Computed values

At the HSE06 level, Ba3 Cu1 O7 Sc1 Zr1 (space group P4/nmm) shows a computed VBM–CBM gap of 3.7 eV.
According to DD-RSH-CAM with spin-orbit coupling, rhombohedral perovskite lanthanum aluminate has a computed VBM–CBM gap of 6.3 eV. In the lab, it shows a band gap of 5.6 eV (perovskite).
According to HSEsol, Rb3TlCu2Nb2O2Te6 (space group P21) has a computed VBM–CBM gap of 2.1 eV.
At the r2SCAN+rVV10 level, CsBe5Hf6AsTe6 (space group P-62m) shows a computed VBM–CBM gap of 0.0 eV.
According to HSE06, Bi3 Mn2 S8 Sb1 (space group Cm) has a computed VBM–CBM gap of 1.6 eV.
At the PBEsol level, Ca1 Co7 Er3 Si7 (space group P4/nmm) (remark: 4f levels left out) shows a computed VBM–CBM gap of 0.0 eV.
At the HSE06 level, Y3Ga3Al2O12 (space group Ia-3d) shows a computed VBM–CBM gap of 5.7 eV.
At the r2SCAN+U level, Ni9Al2O12 (space group C2/m) shows a computed VBM–CBM gap of 3.6 eV.
At the HSE06 level, Er1 La3 O6 (space group R-3) (remark: 4f levels left out) shows a computed VBM–CBM gap of 5.4 eV.
At the HSE06 level, LuSc22MoSe24S24 (space group P1) shows a computed VBM–CBM gap of 1.8 eV.
According to HSE06, BiSI (space group P-3m1) has a computed VBM–CBM gap of 2.1 eV. Experimentally, BiSI (Pnma) has a band gap of 1.5 eV (powder, room-temperature diffuse reflectance).
According to r2SCAN, Au2 Hf1 N1 Sc1 (space group P3m1) has a computed VBM–CBM gap of 0.0 eV.
According to HSE06, LiCdInI4 (space group Pnma) has a computed VBM–CBM gap of 2.7 eV.
At the HSE06 level, As1 Be1 I1 Zn1 (space group P2$_1$/m) shows a computed VBM–CBM gap of 2.2 eV.
According to HSE06, Gd1 La3 O24 W6 (space group P1) has a computed VBM–CBM gap of 5.1 eV.
At the r2SCAN level, Ba3 Fe1 O8 Si2 (space group C2/m) shows a computed VBM–CBM gap of 1.4 eV.
At the HSE06 level, Hf3 O8 Sn2 (space group Pc) shows a computed VBM–CBM gap of 3.1 eV.
According to HSE06, BiCuOSe (bismuth copper oxyselenide) (space group P4/nmm) has a computed VBM–CBM gap of 1.1 eV. In experiments on it, the band gap is 0.8 eV (ZrSiCuAs type, approximate).
At the r2SCAN level, Ge1 Sb1 Ta1 (space group P4/nmm) shows a computed VBM–CBM gap of 0.0 eV.
According to HSE06, Bi1 S3 V1 (space group Pnma) has a computed VBM–CBM gap of 1.5 eV.
According to GW (G₀W₀@r2SCAN), zinc-blende Ge$_{0.5}$Si$_{0.5}$ (start: r²SCAN) has a computed VBM–CBM gap of 1.2 eV. Experimentally, Ge0.5Si0.5 (alloy, amorphous) has an optical gap of 1.45 eV (film, hydrogenated a-Si,Ge:H, about 50 at.% Ge, glow discharge, Tauc plot).
According to r2SCAN, BeZnSi2As4 (space group P-42c) has a computed VBM–CBM gap of 0.9 eV.
According to HSE06, GdMg3Be(BF4)7F4 (space group P1) has a computed VBM–CBM gap of 8.7 eV.
According to HSE06, Ca2OSe (space group Pmmn) has a computed VBM–CBM gap of 3.2 eV.
At the HSE06 level, As1 Pd8 S1 (space group P-4) shows a computed VBM–CBM gap of 0.0 eV.
According to DD-RSH-CAM with spin-orbit coupling, Na2 Pd1 Se2 (space group Cmc2$_1$) has a computed VBM–CBM gap of 2.0 eV.
According to HSE06+D3, WSeS (space group P-6m2) has a computed VBM–CBM gap of 1.2 eV. As measured, WSeS (P3m1) has an optical gap of 1.89 eV (film, 1 layer, 4 K, reflectance contrast and photoluminescence).
At the HSE06 level, O7 S1 Te2 (space group Pmn2$_1$) shows a computed VBM–CBM gap of 5.0 eV.
At the HSE06+D3 level, NiSnGe2As4 (space group I-42m) shows a computed VBM–CBM gap of 0.0 eV.
At the r2SCAN level, B2 ZrCo (space group Pm-3m) shows a computed VBM–CBM gap of 0.0 eV.
At the DD-r2SCANH with spin-orbit coupling level, Ge1 O32 Ti12 W2 (space group C2) shows a computed VBM–CBM gap of 4.1 eV.
At the HSE06 level, Ba2 Cu1 H5 (space group Ama2) shows a computed VBM–CBM gap of 2.6 eV.